When Ag on the Zn site (Ag$_{Zn}$) (site 2 of 2) in MgZnO$_2$ in R3m, no. 160 (1 out of 8) is calculated with r2SCAN, the total spin magnetic moment of the cell is 1 μ_B and the largest local spin magnetic moment μ$_{spin}$ is 0.305 μ_B.

When the (100) surface of HfTiO4 in Pmn21 (7.8 Å film) is calculated with PBE, the valence band maximum below the vacuum level is 7.45 eV.

We ran HSE06 on an atomically thin sheet of germanium carbide in P6$_3$/mmc, no. 194 (5L) and found that its computed band gap is 1.20 eV.

When neutral B in an interstitial position (B$_{i}$) in fcc nickel monohydride (in the hydrogen-rich limit, using a cell of 32 atoms) is calculated with PET-OMat-S (machine-learned potential), the defect formation energy is 0.90 eV.

When a neutral N vacancy defect (Vac$_{N}$) (site 4 of 4) in In$_3$GaN$_4$ in P3m1, no. 156 (32-atom supercell, referenced to the pure elements) is calculated with PBEsol, the defect formation energy is 1.49 eV.

We ran PBEsol on cubic spinel zinc indate and found that its a-axis length is 8.934 Å.

We ran r2SCAN on the (10-10) surface of delafossite PdCoO2 in R-3m (5.8 Å film) and found that its workfunction is 5.11 eV. Experimentally, PdCoO2 (R-3m) has a work function of 7.8 eV (single crystal, (0001) face, scanning tunnelling microscopy).

When a (100)-oriented surface of Na$_4$AgCl$_5$ in Immm, no. 71 (film 4.0 angstroms in thickness) is calculated with PBE, the computed band gap is 2.86 eV.

When a substitutional Si impurity at the Al site (SiAl) in Ag6AlBi in Pmm2 (1/4 substitution) is calculated with PBE, the a-axis length is 4.718 Å, the cell length b is 6.478 Å, the c is 5.042 Å, the average distance from the dopant site to its 12 nearest neighbors is 2.955 Å and the atomic volume change ΔΩ/Ω$_0$ is -0.096 %.

We ran PBE0 on Pb on the Ag site (Pb$_{Ag}$) in RbAgO in I4/mmm, no. 139 (1 out of 12) (remark: doubtful) and found that its total spin magnetic moment of the cell is 1 μ_B.

We ran PBE on a (001)-oriented surface of cadmium monoxide in Fm-3m, no. 225 (film 11.8 angstroms in thickness) (remark: doubtful: it includes the strain energy of another functional's geometry) and found that its E$_{surf}$ is 0.46 J m⁻². Experimentally, CdO (Fm-3m) has a mean surface energy of 0.5 J/m² (rough surface enthalpy from heat of dissolution of powder, heat of solution calorimetry).

We ran MACE-MPA-0 (machine-learned potential) on neutral antisite W on the Ta sublattice (W$_{Ta}$) in TaWN$_2$ in Imm2, no. 44 (32-atom supercell, referenced to the pure elements) and found that its defect formation energy is 1.81 eV.

We ran PBE on Ga$_5$SbP$_3$As in P1, no. 1 and found that its average volume per atom is 23.0 A^3/atom.

We ran LDA on NbHf2S2Te4 in P3m1 and found that its near-Fermi-level density of states (DOS, window half-width ≈ 0.4 eV) is 0.457 states/eV per atom.

When AgTlTe in Pnma, no. 62 is calculated with PBEsol, the average volume per atom is 26.8 A^3/atom. In experiments on it, the volume is 27.63 Å³/atom (diffraction).

When a neutral N vacancy defect (Vac$_{N}$) (next to 5 Hf and 1 Ti) in Hf$_2$Ti$_3$N$_5$ in I4/mmm, no. 139 (50-atom supercell, referenced to the pure elements) is calculated with r2SCAN (remark: doubtful), the defect formation energy is 3.53 eV.

When MnP-type CrP in Pnma is calculated with PBE, the heat of formation is -0.56 eV per atom. In the lab, it shows a formation enthalpy of -106.7 kJ/mol (298 K).

When a (010)-oriented surface of Zn$_4$S$_3$Se in Cm, no. 8 (film 9.6 angstroms in thickness) is calculated with PBE0@PBE, the computed minimum direct band gap is 4.331 eV.

When tetragonal lanthanum carbide in I4/mmm, no. 139 is calculated with PBEsol, the near-Fermi-level density of states (DOS, window half-width ≈ 0.2 eV) is 0.331 states/eV per atom and the ⟨v$_F$⟩ is 7.478 10⁵ m/s.

When TaMo in Cmmm is calculated with PBE, the heat of formation is -0.10 eV per atom.

When a (11-20)-oriented surface of BiSb$_3$ in R3m, no. 160 (film 4.4 angstroms in thickness) is calculated with PBEsol, the workfunction is 4.38 eV.

We ran PBE on CuSn$_4$AuBi$_4$ in C2, no. 5 and found that its a-axis length is 6.679 Å, its cell length b is 12.66 Å, its c is 6.606 Å, its mass per unit volume is 9.339 g/cm3, its mean NN distance is 2.889 Å and its interaxial angle β in the conventional cell is 90.00 °.

We ran PBE on HfZrTa$_2$O$_8$ in I-4, no. 82 (remark: doubtful: it includes the strain energy of another functional's geometry) and found that its HfZr$_3$O$_8$–HfTa$_3$O$_8$ mixing energy (I-42m endmembers as reference) is -6.172 meV/atom.

We ran r2SCAN on the (110) surface of LuAu2In in Fm-3m (9.8 Å film) and found that its workfunction is 4.15 eV.